{"formula": "BAl₂AsSb₂", "sg": "P3m1", "xc": "PET-OMAD-S (machine-learned potential)", "bulk modulus K [GPa]": 66}
{"formula": "ordered MgS₀.₅Se₀.₅", "sg": "F4̄3m", "xc": "GGA-PBE", "ΔE relative to the P4̄m2 configuration [meV/atom]": 2.279}
{"formula": "platinum ruthenium nickel silicide (Pt₂RuNiSi₄)", "sg": "Pm", "case": "at 12 GPa", "xc": "GGA-PBE", "calculated VBM–CBM gap [eV]": 0.00}
{"formula": "Si7Ge", "sg": "P-43m", "case": "+1.2% biaxial strain in the (001) plane", "xc": "Tersoff (force field)", "volume per atom [Å^3/atom]": 20.6}
{"formula": "ordered Nb₀.₅Ta₀.₅", "sg": "P4/mmm", "xc": "SCAN", "remark": "without LO-TO splitting", "highest-frequency Γ mode without LO–TO splitting [1/cm]": 173}
{"formula": "platinum palladium silicide (PtPdSi₂)", "sg": "Pmc2₁", "xc": "GGA-PBE", "volume per atom [Å^3/atom]": 15.3}
{"formula": "CuAu-ordered InGaSb2", "sg": "P-4m2", "xc": "PBE+D3(BJ)", "frequency of the lowest Γ-point optical mode (negative values denote imaginary frequencies) [1/cm]": 39.11}
{"formula": "AlF3", "sg": "Pm-3m", "case": "+3% uniaxial strain along [001]", "xc": "SCAN", "volume per atom [Å^3/atom]": 11.8, "experimental value": "unstrained AlF3 (R-3c): volume 10.90 Å³/atom (diffraction)"}
{"formula": "tungsten nitride (WN₂)", "sg": "P6̄m2", "case": "under uniaxial strain of +2% in the [11̄00] direction", "xc": "GGA-PBE", "ε_s": 14.0}
{"formula": "Cd₇SeSTe₅", "sg": "Cm", "xc": "r²SCAN", "⟨d⟩ from the Cd site to its 4 NNs [Å]": 2.774}
{"formula": "bismuth oxide (Bi₂O₃)", "sg": "P3̄m1", "xc": "AM05", "calculated smallest valence-to-conduction band gap at the same k-point [eV]": 1.563, "experimental value": "Bi2O3 (β, tetragonal, P-421c): band gap 2.58 eV"}
{"formula": "SrInNiO4", "sg": "Pnma", "xc": "r²SCAN", "net magnetic moment μ [μB per atom]": 0.00}
{"formula": "Cs₄ZrGeCl₁₂", "sg": "R3̄m", "xc": "GGA-PBEsol", "effective mass of electrons [m0]": 1.09}
{"formula": "strontium titanium niobium oxide (Sr₂TiNbO₆)", "sg": "P4/mmm", "xc": "r²SCAN", "volume per atom [Å^3/atom]": 12.6}
{"formula": "β-Sn3N4", "sg": "P63/m", "xc": "GGA-PBE", "volume per atom [Å^3/atom]": 17.2}
{"formula": "wurtzite GaSb", "case": "under uniaxial strain of -2.4% in the [112̄0] direction", "xc": "SevenNet-l3i5 (machine-learned potential)", "energy relative to the unstrained structure [meV/atom]": 2.364, "uniaxial normal stress (compression negative) [GPa]": -1.045}
{"formula": "ordered Na₀.₅Li₀.₅H", "sg": "P4/mmm", "xc": "GW (G0W0@PBE)", "calculated smallest valence-to-conduction band gap at the same k-point [eV]": 6.019}
{"formula": "SiC", "sg": "P63/mmc", "xc": "r²SCAN", "remark": "doubtful: it includes the strain energy of another functional's geometry", "energy relative to the R3m phase [meV/atom]": 861.3}
{"formula": "hafnium oxide (HfO₂)", "sg": "Pca2₁", "case": "ε = +1.6% along [010], all other strain components zero", "xc": "GGA-PBEsol", "average nearest-neighbor distance ⟨d_NN⟩ [Å]": 2.067, "minimum first-shell coordination distance d_min of Hf [Å]": 2.040, "longest Hf–neighbour distance in the first coordination sphere [Å]": 2.232}
{"formula": "YInGa₄Al₂N₈", "sg": "Pm", "xc": "GLLB-SC", "directionally averaged hole effective mass (harmonic mean) [m0]": 0.886}
{"formula": "orthorhombic Ba₂SmCu₃O₇", "case": "+2.4% isotropic strain within the (001) plane", "xc": "r²SCAN", "remark": "doubtful: the run may have ended in a false, metastable or unconverged electronic or spin state", "DOS near E_F (about ±0.4 eV) [states/eV per atom]": 0.356, "DOS spin polarization near E_F [%]": -34.11}
{"formula": "N₂OBr", "sg": "R3̄m", "xc": "DFT-LDA", "DOS near E_F (about ±0.2 eV) [states/eV per atom]": 0.537}
{"formula": "SnTi3CGe3", "sg": "Cm", "xc": "GGA-PBE", "DOS near E_F (about ±0.2 eV) [states/eV per atom]": 0.632}
{"formula": "Sn₈Ge₇C", "sg": "F4̄3m", "xc": "PET-OMat-S (machine-learned potential)", "isotropic shear modulus μ (Hill approximation) [GPa]": 26.92, "polycrystalline Young's modulus (Hill) [GPa]": 68.37, "C11 [GPa]": 73.51, "C12 [GPa]": 37.48, "C44 [GPa]": 35.25}